When AlCd2CuTe4 [I-42m] is calculated with r2SCAN+rVV10, the bulk elastic modulus is 50 GPa.
When Sn3O2Br2 [P21/m] is calculated with r2SCAN+rVV10, the bulk elastic modulus is 20 GPa.
We ran r2SCAN meta-GGA on La2TeO6 [P21] and found that its bulk elastic modulus is 83 GPa.
We ran r2SCAN meta-GGA on Ni7ZnP2 [I4/mmm] and found that its bulk elastic modulus is 199 GPa.
We ran r2SCAN+rVV10 on cadmium tin diphosphide [R3m] and found that its bulk elastic modulus is 63 GPa.
We ran r2SCAN+rVV10 on lead pyrotantalate [Ima2] and found that its bulk elastic modulus is 139 GPa.
We ran r2SCAN+rVV10 on GaSr3N3 [P6_3/m] and found that its bulk elastic modulus is 71 GPa.
We ran r2SCAN meta-GGA on Zn2Ru4Si3 [I4/mmm] and found that its bulk elastic modulus is 208 GPa.
When Ga3Fe3Ba [P2_1/m] is calculated with DFT (PBEsol), the bulk elastic modulus is 70 GPa.
We ran r2SCAN meta-GGA on IrLa4Cs2Si11 [P-6m2] and found that its bulk elastic modulus is 61 GPa.
When tantalum mononitride [P6_3/mmc] is calculated with DFT (PBEsol), the bulk elastic modulus is 364 GPa. Measurements on TaN (P-6m2) find a bulk modulus of 351 GPa (powder, in situ high-pressure X-ray diffraction).
We ran r2SCAN meta-GGA on KSi3As3 [Pbam] and found that its bulk elastic modulus is 30 GPa.
When OsRu2Zr3B3 [Amm2] is calculated with r2SCAN meta-GGA, the bulk elastic modulus is 239 GPa.
We ran r2SCAN meta-GGA on MnV2Si6 [C222] and found that its bulk elastic modulus is 182 GPa.
We ran r2SCAN meta-GGA on Zn3BiBa5KGe5O21 [P2_1] and found that its bulk elastic modulus is 71 GPa.
When Bi6LaSbS12 [P2_1/m] is calculated with r2SCAN+rVV10, the bulk elastic modulus is 39 GPa.
We ran r2SCAN meta-GGA on TaSiSb [P4/nmm] and found that its bulk elastic modulus is 147 GPa.
When magnesium scandium selenide spinel is calculated with r2SCAN meta-GGA, the bulk elastic modulus is 63 GPa.
When Sc9ThN10 [Cmmm] is calculated with r2SCAN meta-GGA, the bulk elastic modulus is 198 GPa.
We ran r2SCAN meta-GGA on TaNi5Be2 [P4/mmm] and found that its bulk elastic modulus is 219 GPa.
When SrPbAl4O14B4 [R-3] is calculated with r2SCAN meta-GGA, the bulk elastic modulus is 105 GPa.
We ran r2SCAN meta-GGA on Nb3AsS6 [P6_3/mcm] and found that its bulk elastic modulus is 83 GPa.
We ran DFT (PBEsol) on ZnTeO4 [P4/m] and found that its bulk elastic modulus is 78 GPa.
When ordered ZnIn0.5Al1.5Se4 [C2] is calculated with r2SCAN+rVV10, the bulk elastic modulus is 45 GPa.
When LiNiCuZnSb2 [I212121] is calculated with r2SCAN+rVV10, the bulk elastic modulus is 78 GPa.
When Al4GeSb2Te [I-42m] is calculated with r2SCAN+rVV10, the bulk elastic modulus is 57 GPa.
When Zr2TaSi2 [Cmmm] is calculated with r2SCAN meta-GGA, the bulk elastic modulus is 163 GPa.
We ran r2SCAN meta-GGA on Ag7PSe6 argyrodite and found that its bulk elastic modulus is 42 GPa.
We ran r2SCAN meta-GGA on Ta4Hf3Ba8O24 [P-3m1] and found that its bulk elastic modulus is 140 GPa.
When Mg8Cu2S9 [P-31m] is calculated with r2SCAN+rVV10, the bulk elastic modulus is 82 GPa.
When CuZrGe [I4/mmm] is calculated with DFT (PBEsol), the bulk elastic modulus is 146 GPa.
We ran r2SCAN meta-GGA on Ni3Co2P3 [I-4m2] and found that its bulk elastic modulus is 174 GPa.